Task: estimate the G0W0 from r2SCAN, before the exciton result for Zn$_2$Ti$_3$O$_8$ (P6$_3$mc, no. 186).
Answer: theoretical E$_g$ (G0W0, no excitonic correction) 4.43 eV

Q: What does r²SCAN give for GaSiTe (R$\bar{3}$m, no. 166)?
A: The r2SCAN electronic dielectric constant is 8.84.

Q: What does r²SCAN give for Ca$_5$Al$_5$Sn (P$\bar{6}$m2, no. 187)?
A: The heat of formation is -0.4 eV per atom.

Task: estimate the anisotropic Eliashberg theory in r2SCAN result for Nb$_4$BeC$_2$ (Cmcm, no. 63).
Answer: superconducting transition temperature from anisotropic Eliashberg theory in r2SCAN, including any correction for spin-orbit coupling 0.2 K

Q: What does r2SCAN, intrinsic part, bands filled at 300 K give for HfTiN (C2/m, no. 12)?
A: The spin Hall conductivity (r2SCAN) is -181 ħ/e S/cm and the σ$_{SH}$ (r2SCAN, spin ∥ spin current) is 119 ħ/e S/cm.

Q: What does HSE06 give for wollastonite-type CaGeO$_3$?
A: The theoretical lowest direct bandgap is 5.51 eV.

Task: estimate the r²SCAN result for SrSiTeO6 (P312).
Answer: modulus of rigidity 64 GPa and tensile modulus 163 GPa

Task: estimate the r²SCAN result for NaGdPd$_2$F$_8$ (I422, no. 97).
Answer: Λ$_{50}$ at 300 K (phonon BTE, r2SCAN) 25.1 nm, τ$_{4ph}$⁻¹/τ$_{tot}$⁻¹ for heat-carrying modes (r2SCAN-BTE, T = 300 K) 8.8 % and r2SCAN gain in phonon thermal conductivity at 300 K with all elements monoisotopic 0.33 %

Q: What does r²SCAN give for a (112) slab of Sc$_3$HfSi$_8$ (Pmm2, no. 25)?
A: The surface formation energy is 1.5 J m⁻².

Task: estimate the r2SCAN+U result for Ba$_2$CrVO$_6$ (P6$_3$/mmc, no. 194).
Answer: atomic volume 13 Å3/atom

Q: What does r²SCAN give for Ca$_4$HfZrO$_8$ (Pbam, no. 55)?
A: The atomic volume is 13 Å3/atom.

Task: estimate the r²SCAN result for ilmenite-type CdSnO$_3$.
Answer: heat of formation -1.6 eV per atom

Q: What does G0W0 from PBEsol give for AgZn$_3$ (P$\bar{6}$m2, no. 187) (start: PBEsol)?
A: The electron lifetime at 2 eV (G0W0 on PBEsol) is 22.3 fs, the electron inelastic mean free path at 2 eV (G0W0 on top of PBEsol) is 27.6 nm, the PBEsol+G0W0 quasiparticle lifetime of holes 2 eV below the Fermi level is 13.4 fs, the inelastic mean free path λ$_h$ for holes at 2 eV from one-shot GW with a PBEsol starting point is 15.8 nm and the electron inelastic mean free path at 5 eV (G0W0 on top of PBEsol) is 5.4 nm.

Q: What does AMSET without the carriers' screening of phonons (r2SCAN's bands fitted to HSE06's, with spin-orbit coupling) give for Si$_2$TeS$_2$ (Cc, no. 9)?
A: The Fröhlich scattering fraction for holes in the impurity-free crystal at 600 K is 75 %, the thermoelectric power factor (PF) anisotropy ratio, best/worst axis, with hole doping optimized for the best axis (AMSET, T = 600 K) is 8.6, the p-type PF_max (AMSET, best axis, 600 K) is 11.3 μW/(cm K²), the p-type conductivity at p = 10¹⁹ cm⁻³ and 600 K (AMSET) is 6 S/cm and the μ$_p$ from AMSET at 600 K and 10¹⁹ holes/cm³ is 4 cm²/(V s).

Task: estimate the r²SCAN result for Sc2CuGa3 (Pmm2).
Answer: energy width of the hyperbolic regime 0.00 eV, C* 6, L* colour parameter 76.3, CIE a* 1, CIELAB yellow-blue coordinate b* 6 and lowest principal plasma energy 3.90 eV

Q: What does r²SCAN give for Tb$_2$Mg$_3$Co$_2$ (Cmmm, no. 65) (remark: 4f moments left out)?
A: The magnetic moment is 0.0 μB per atom.

Task: estimate the r2SCAN+rVV10 result for Hf$_4$CO (P2$_1$/c, no. 14).
Answer: magnetic moment 0.0 μB per atom

Q: What does r²SCAN give for Sr2PdGa3 (P6/mmm) (spin-orbit: if heavy)?
A: The phonon-limited resistivity at 300 K along the most conductive direction (r2SCAN, with any spin-orbit correction) is 42.59 μΩ cm, the ratio of worst-direction to best-direction resistivity in r2SCAN, after any SOC correction is 3.08, the phonon-limited resistivity at 77 K from the Ziman formula (r2SCAN, including any spin-orbit correction) is 11.45 μΩ cm, the temperature coefficient of the phonon-limited resistivity at 300 K (r2SCAN, with any spin-orbit correction) is 0.345 % per K, the Drude relaxation time at 300 K (r2SCAN, with any spin-orbit correction) is 4.6 fs and the plasma frequency (r2SCAN, with any SOC correction) is 4.40 eV.

Q: What does r2SCAN+rVV10 give for Zr$_3$GeO$_8$ (I$\bar{4}$2m, no. 121)?
A: The atomic volume is 11 Å3/atom.
When Zr3GeO8 (I-42m) is measured, the volume is 10.91 Å³/atom (diffraction).

Q: What does r²SCAN give for V$_5$Si$_3$N (P6$_3$/mcm, no. 193)?
A: The transport spin polarisation P$_t$ (negative for minority spin) is 0.00 %, the minimum plasma frequency over all directions is 2.70 eV, the free-carrier plasma frequency along the direction where it is highest is 3.04 eV, the electron mean free path–resistivity product λρ_0 is 15.6 10⁻¹⁶ Ω m², the ρ × λ (best axis) is 13.3 10⁻¹⁶ Ω m² and the resistivity–mean free path product along the least favorable axis is 17.0 10⁻¹⁶ Ω m².

Task: estimate the r²SCAN result for L21 Cu$_2$ZrIn.
Answer: theoretical band gap E$_g$ 0.0 eV

Task: estimate the r²SCAN result for CoIn$_8$ (P4/nbm, no. 125).
Answer: heat of formation 0.1 eV per atom

Task: estimate the r²SCAN result for Ag$_3$AuS$_2$ (R$\bar{3}$m, no. 166).
Answer: mass per unit volume 6.35 g/cm^3, ΔE vs. competing phases 42 meV/atom and E$_{coh}$ per atom 3.08 eV per atom
In the lab, Ag3AuS2 (uytenbogaardtite, R-3c) shows a density of 8.3 g/cm³.

Q: What does r2SCAN+rVV10 give for a (010) slab of BaSbO$_2$Br (Cmcm, no. 63)?
A: The surface formation energy is 0.5 J m⁻².

Task: estimate the r²SCAN result for Mg$_2$HgS$_3$ (Fdd2, no. 43).
Answer: theoretical lowest direct bandgap 2.20 eV

Q: What does HSE06 give for AgCu2TaSe4 (P-42m)?
A: The theoretical lowest direct bandgap is 2.97 eV and the theoretical SOC-corrected band gap is 2.28 eV.

Q: What does r²SCAN give for ZnSiF$_6$ (R$\bar{3}$, no. 148)?
A: The maximum zone-center phonon frequency without the nonanalytic correction is 708 cm⁻¹, the strength of the most intense infrared absorption line normalised to the summed strength of all lines is 47 %, the IR intensity of the strongest mode is 1332 km/mol per formula unit, the summed intensity of all IR-active modes per unit volume is 32.08 km/mol per Å³ and the ν (strongest IR line) is 700 cm⁻¹.

Task: estimate the phonons at Γ and the response to a field (r2SCAN+rVV10) result for AlSiCN (P3m1).
Answer: static dielectric constant ε$_s$ (AMSET input) 9.4 and effective POP energy 115 meV

Q: What does r²SCAN give for a (001) slab of maximum microcline (KAlSi$_3$O$_8$)?
A: The surface formation energy is 1.2 J m⁻².

Q: What does HSE06 give for CuNbO$_3$ (C2/m, no. 12)?
A: The optical permittivity ε$_{opt}$ is 4.58, the frequency of the lowest Γ-point optical mode is 42 cm⁻¹ and the highest zone-centre vibrational frequency including the LO shift is 959 cm⁻¹.

Task: estimate the PBEsol result for a (101) slab of V$_2$BC (Cmcm, no. 63).
Answer: surface formation energy 2.6 J m⁻²

Task: estimate the HSE06, with r2SCAN's spin-orbit correction result for Bi$_2$OS$_2$ (P4/nmm, no. 129).
Answer: theoretical bandgap of the photodiode absorber 0.69 eV